PBE0 run on cubic perovskite potassium cobalt trifluoride (remark: in its own antiferromagnetic order) finished: net magnetic moment μ = 0.00 μB per atom
DD-r2SCANH with spin-orbit coupling run on Cu2MgSiS4 (space group Pmn2_1), structure from r2SCAN relaxation finished: theoretical direct band gap = 3.43 eV; vs measured: band gap 3.2 eV (orthorhombic)
revPBE+D3 run on MnSn2 (manganese distannide) (space group I4/mcm) finished: site-resolved spin magnetic moment of Mn = 2.35 μ_B; vs measured: ordered moment 2.33 μB (tetragonal, for Mn, 4.2 K)
revTPSS run on AlB2-type zirconium diboride finished: B_0 = 250 GPa; vs measured: bulk modulus 218 GPa
optB88-vdW run on tetragonal sodium thiophosphate (space group P-42_1c) finished: cell volume per atom = 21.2 A^3/atom; vs measured: volume 21.44 Å³/atom (300 K, diffraction)
AM05 run on Heusler Co2FeGe (space group Fm-3m) finished: a-axis length = 5.640 Å; vs measured: a = 5.743 Å
RPBE run on Ca3WO6 (space group P21/c) finished: a-axis length = 5.631 Å, lattice parameter b = 5.909 Å, unit-cell parameter c = 9.919 Å, β = 124.48 °; vs measured: a = 5.54, b = 5.79 Å (powder XRD, on the paper's own axes)
HSEsol run on 2-MnP4 (space group P-1) finished: net magnetic moment μ = 0.00 μB per atom